Simulation summary

r²SCAN predicts that FeCoO2 [P-3m1] (remark: doubtful: it includes the strain energy of another functional's geometry) has a formation energy of -1.1 eV per atom.
SevenNet-l3i5 (machine-learned potential) gives rhombohedral AgLiTa2O6 [R3, #146] a lowest zone-center optical phonon frequency (negative if imaginary) of 70.76 1/cm.
PET-OMat-S (machine-learned potential) predicts that monoclinic InGa3Al2N6 [Cm, #8] ((010) plane strained biaxially by +3%, remaining dimensions unchanged) has an elastic strain energy of 25.46 meV atom⁻¹ and an average in-plane stress (tensile positive) of 10.66 GPa.
PW91 predicts that rhombohedral ordered Si2.5Ge0.5C2 [R3m, #160] has a calculated VBM–CBM gap of 0.0 eV.
GGA-PBE predicts that rhombohedral LiAg [R-3m, #166] has a crystallographic density D_x of 5.730 g/cc, a mean nearest-neighbor separation of 2.807 Å, a unit-cell edge length a of 2.928 Å, a unit-cell edge length c of 13.45 Å and an average Ag-site bond length (12 nearest neighbors) of 2.867 Å. As measured, LiAg (CsCl type, Pm-3m) has a density of 5.99 g/cm³.
HSE gives tetragonal ScPb2TaO6 [P4/mmm, #123] a calculated minimum direct energy gap of 3.119 eV.
GGA-PBEsol gives trigonal niobium(IV) carbide [P3m1, #156] a mean atomic volume of 14 Å3/atom. When NbC (Fm-3m) is measured, the volume is 11.16 Å³/atom (diffraction).
LAK gives trigonal Ga2NP [P3m1, #156] (at 5 GPa) a density of states N(E) averaged over approximately E_F ± 0.2 eV of 0.044 states/eV per atom.
GFN1-xTB (tight binding) gives Ti4AlN3 [P63/mmc] (-1.5% uniaxial strain along [0001]) an elastic strain energy of 1.637 meV atom⁻¹ and a stress along the uniaxial loading direction (positive for tension) of -3.386 GPa.
GGA-PBE gives hexagonal Be3AlPBi2 [P-6m2, #187] a formation energy of 0.3 eV per atom.
GGA-PBEsol gives bcc indium a density of states N(E) averaged over approximately E_F ± 0.2 eV of 0.480 states/eV per atom and an average Fermi velocity of 14.35 10⁵ m/s.
r²SCAN gives rhombohedral ordered Sc0.6Al0.4N [R-3m, #166] ((0001) plane strained biaxially by -3%) a calculated VBM–CBM gap of 0.6 eV.
PBE+D3 gives 2H-silicon carbide a mean atomic volume of 10 Å3/atom. In the lab, SiC (P63mc) shows a volume of 10.34 Å³/atom (diffraction).
MACE-MPA-0 (machine-learned potential) gives hexagonal Mn3Fe3Sn2 [P-6m2, #187] a lowest zone-center optical phonon frequency (negative if imaginary) of 83.13 1/cm.
LDA gives B20 CoGe [P213] a longitudinal wave speed c_L in a polycrystal of 5.870 km/s, a S-wave velocity of the polycrystalline material of 3.188 km/s and a θ_D from the mean sound velocity of 465.8 K. In experiments on it, the Debye temperature is 403 K (calorimetric, T^3 term of the low-temperature heat capacity).
rev-vdW-DF2 gives SnSi13 [R3] a calculated minimum direct energy gap of 1.401 eV.
LDA gives rhombohedral Ba2C [R-3m, #166] (same cell size and shape as Ba2N) (remark: doubtful) a density of states N(E) averaged over approximately E_F ± 0.2 eV of 0.924 states/eV per atom.
r²SCAN gives tetragonal BaPbSn2O6 [P4/mmm, #123] a calculated minimum direct energy gap of 2.041 eV.
GGA-PBE predicts that a two-dimensional structure of tantalum diselenide (uniaxial strain of +1% in the sheet plane, transverse to the shortest primitive vector) has a density of states N(E) averaged over approximately E_F ± 0.2 eV of 0.803 states/eV per atom, an elastic strain energy of 0.929 meV atom⁻¹ and a uniaxial membrane stress (negative in compression) of 0.879 N/m.
r²SCAN predicts that rock-salt rubidium fluoride (remark: without LO-TO splitting) has an ω_max(Γ) of 157 1/cm. In experiments on it, the highest zone-centre phonon is 156 cm⁻¹ (far-infrared reflection).
r2SCAN+D3(BJ) gives moschelite (mercury(I) iodide) (uniaxially strained by -0.75% along [100]) a unit-cell edge length c of 11.77 Å, a crystallographic density D_x of 7.579 g/cc, a mean nearest-neighbor separation of 2.697 Å, a shortest Hg–neighbor distance in the first coordination shell of 2.626 Å, a longest Hg–neighbour distance in the first coordination sphere of 2.767 Å and an average Poisson strain of 0.357 %. Measurements on unstrained HgI (tetragonal, I4/mmm) find a density of 7.7 g/cm³ (X-ray density). Measurements on unstrained HgI (I4/mmm) find a = 4.897, c = 11.649 Å (150 K, diffraction).
GGA-PBEsol gives TiWO5 [Amm2] a unit-cell edge length a of 3.760 Å, a lattice constant b of 3.801 Å, a unit-cell edge length c of 12.67 Å, a crystallographic density D_x of 5.715 g/cc and a mean nearest-neighbor separation of 1.883 Å.
PET-OMat-S (machine-learned potential) predicts that monoclinic Ni4B3 has a mean atomic volume of 8 Å3/atom. In the lab, it shows a volume of 8.52 Å³/atom (diffraction).
GGA-PBEsol gives IrPt2NiSi4 [Pm] (+1% biaxial strain in the (010) plane, other dimensions held) a density of states N(E) averaged over approximately E_F ± 0.2 eV of 0.253 states/eV per atom, an elastic strain energy of 3.675 meV atom⁻¹ and an average in-plane stress (tensile positive) of 4.401 GPa.
GGA-PBE gives AlIn3 [Pm-3m] a lowest zone-center optical phonon frequency (negative if imaginary) of 47.89 1/cm.
GGA-PBEsol gives tetragonal tantalum(V) oxide [I4/mmm, #139] a formation energy of -2.8 eV per atom. Measurements on Ta2O5 (phase not stated) find a formation enthalpy of -488.8 kcal/mol (298 K, combustion calorimetry).
rev-vdW-DF2 predicts that monoclinic Ge4SSeTe2 [Pm, #6] (shear strain of +3.38% between the [100] and [010] directions) has an elastic strain energy of 3.505 meV atom⁻¹ and a shear stress τ of 1.310 GPa.
RPBE gives monoclinic scandium aluminate [C2/m, #12] (remark: doubtful: it includes the strain energy of another functional's geometry) a formation energy of -3.2 eV per atom.
GGA-PBEsol predicts that rhombohedral Ce2SbBi [R-3m, #166] has an average Fermi velocity of 0.601 10⁵ m/s and a largest single-site spin moment (m_max) of 0.729 Bohr magnetons.
GGA-PBE predicts that monoclinic Ta3NbTi2C6 [Pm, #6] ((001) plane strained biaxially by +0.75%) has a longest Nb–neighbour distance in the first coordination sphere of 2.280 Å and a lattice strain perpendicular to the (001) planes of -0.458 %.
PET-OMat-S (machine-learned potential) gives rhombohedral CoCuAl2 [R3m, #160] a Hill-averaged shear modulus G_H of 49.71 GPa, a Young's modulus E in the Hill approximation of 130.3 GPa, a second-order elastic constant C11 of 168.6 GPa, a second-order elastic constant C12 of 97.39 GPa, a second-order elastic constant C13 of 67.04 GPa and a second-order elastic constant C33 of 238.0 GPa.
GGA-PBEsol predicts that trigonal ordered Ga0.25Al0.75N [P3m1, #156] has a mean atomic volume of 11 Å3/atom.